First-principles data

[PBE+D3] Bi₂Te₃ (dibismuth tritelluride) [R3̄m, #166] (remark: without LO-TO splitting): ω_max(Γ) = 140 cm^-1 [experiment: highest zone-centre phonon = 132.1 cm⁻¹ (Raman)]
[MACE-MPA-0 (machine-learned potential)] Li₂NiZrO₄ [C2/m, #12] (remark: without LO-TO splitting): ω_max(Γ) = 551 cm^-1
[DFT-LDA] 2H-silver gallate [P6₃/mmc, #194] (remark: without LO-TO splitting): ω_max(Γ) = 712 cm^-1 [experiment: AgGaO2 (3-layer polytype, R-3m): highest zone-centre phonon = 674 cm⁻¹ (powder, Raman)]
[PET-MAD-S 1.6 (machine-learned potential)] La2VMoN4 [P-6m2] (remark: without LO-TO splitting): ω_max(Γ) = 708 cm^-1
[SevenNet-0 (machine-learned potential)] BaLuO2I [Cmcm] (remark: without LO-TO splitting): ω_max(Γ) = 574 cm^-1
[DFT (PBEsol)] IrO₂ (iridium(IV) oxide) [Pa3̄, #205] (remark: without LO-TO splitting): ω_max(Γ) = 694 cm^-1 [experiment: IrO2 (rutile, P42/mnm): highest zone-centre phonon = 752 cm⁻¹ (Raman scattering)]
[DFT (PBEsol)] Au₂AgSn₃ [R3̄c, #167] (remark: without LO-TO splitting): ω_max(Γ) = 182 cm^-1
[r2SCAN meta-GGA] Na₂Zn [I4/mcm, #140] (remark: doubtful: it relaxed to a cell whose proportions differ from the given one's by over 8%; without LO-TO splitting): ω_max(Γ) = 227 cm^-1
[DFT (PBE)] willemite-II trisilicon tetranitride, -1.5% biaxial strain in the (111) plane (remark: without LO-TO splitting): ω_max(Γ) = 939 cm^-1 [experiment: unstrained Si3N4 (P63/m): highest zone-centre phonon = 1047 cm⁻¹ (Raman)]
[DFT (PBE)] delta-WN [P-6m2], -1% biaxial strain in the (11-20) plane (remark: without LO-TO splitting): ω_max(Γ) = 482 cm^-1
[PET-OMat-S (machine-learned potential)] SnSi5C6 [P3m1] (remark: without LO-TO splitting): ω_max(Γ) = 920 cm^-1
[MACE-MPA-0 (machine-learned potential)] ZrSiO₄ (zirconium(IV) silicate) [C2/m, #12] (remark: without LO-TO splitting): ω_max(Γ) = 1004 cm^-1 [experiment: ZrSiO4 (zircon, tetragonal, I41/amd): highest zone-centre phonon = 1008 cm⁻¹ (Raman spectroscopy)]